Simulation summary

Q: What does PBEsol+DMFT give for NbZrInC (No. 164)?
A: The largest long-lived d-shell local moment in the paramagnetic state is 0.000 μB, the maximum instantaneous local moment of a d shell is 1.705 μB and the effective mass enhancement is 1.044.

Task: estimate the r2SCAN+D3(BJ) result for C4HN5 (No. 14).
Answer: a 5.981 Å, lattice parameter b 10.93 Å, lattice constant c 7.514 Å, mass per unit volume 1.615 g/cm^3, mean NN distance 1.196 Å and lattice parameter β (conventional cell) 94.08 deg
In experiments on it, a = 6.016, b = 11.217, c = 7.562 Å (single crystal, 200 K, single-crystal X-ray diffraction, on the paper's own axes).

Task: estimate the PET-MAD-S 1.6 (machine-learned potential) result for ScBiO3 (No. 9) (under 2.5 GPa pressure).
Answer: mean atomic volume 13.4 Å3/atom
When ScBiO3 (C2) at ambient pressure is measured, the volume is 13.73 Å³/atom (diffraction).

Task: estimate the PBEsol result for ZrTa5C4 (No. 156).
Answer: E_f -0.45 eV per atom

Task: estimate the r2SCAN result for PtAlIn (P4/nmm) (+2.25% uniaxial strain along [100]).
Answer: theoretical band gap 0.00 eV

Task: estimate the r2SCAN result for Zn3InGaSe6 (No. 146).
Answer: mass per unit volume 5.202 g/cm^3, mean NN distance 2.434 Å, a 6.938 Å, lattice constant c 19.63 Å and avg. NN distance at the Ga site (4 neighbors) 2.429 Å

Task: estimate the mTASK result for InGa4N5 (No. 8).
Answer: theoretical band gap 1.80 eV
When InGa4N5 (alloy, P63mc) is measured, the band gap is 2.66 eV (film, 45 nm, band-edge photoluminescence peak).

Q: What does HSE06+D3 give for C6H6IAs (P21/m)?
A: The mean atomic volume is 14.4 Å3/atom.

Task: estimate the HSE06+D3 result for C5H11NO5 (Cc) (at 4 GPa).
Answer: theoretical band gap 6.78 eV

Q: What does PBEsol give for Hf4NbCN4 (R3m)?
A: The density of electronic states g(E) within roughly 0.2 eV on either side of the Fermi level is 0.302 states/eV per atom.

Task: estimate the PET-MAD-S 1.6 (machine-learned potential) result for SrPd4O8 (R-3m) (-3% biaxial strain in the (0001) plane).
Answer: mean atomic volume 14.1 Å3/atom

Q: What does r2SCAN give for Pd4Zn3Ag2 (No. 71)?
A: The mass per unit volume is 10.37 g/cm^3, the mean NN distance is 2.610 Å, the a is 2.931 Å, the lattice parameter b is 8.684 Å, the lattice constant c is 10.54 Å and the avg. NN distance at the Zn site (12 neighbors) is 2.729 Å.